Simulation summary

Crystal  Symmetry  System  Method  Result  measured
monoclinic NbAlSrO<sub>5</sub>  C2/c, no. 15  Sn atom occupying an Al lattice site (SnAl), 1/4 substitution  DFT-HSE06  computed largest gap near E<sub>F</sub> 3.278 eV; computed HOMO-LUMO energy gap ΔE<sub>HL</sub> 0.742 eV; net spin magnetic moment per cell 1 μ_B; largest atomic spin magnetic moment 0.133 μ_B  -
tetragonal Ga<sub>2</sub>CdO<sub>4</sub>  P-42m, no. 111  Ge atom occupying a Ga lattice site (GeGa), 1/8 substitution  r2SCAN+D3(BJ)  computed largest gap near E<sub>F</sub> 1.909 eV; computed HOMO-LUMO energy gap ΔE<sub>HL</sub> 0.000 eV  undoped Ga2CdO4 (Fd-3m): band gap 3.5 eV (powder, diffuse reflectance)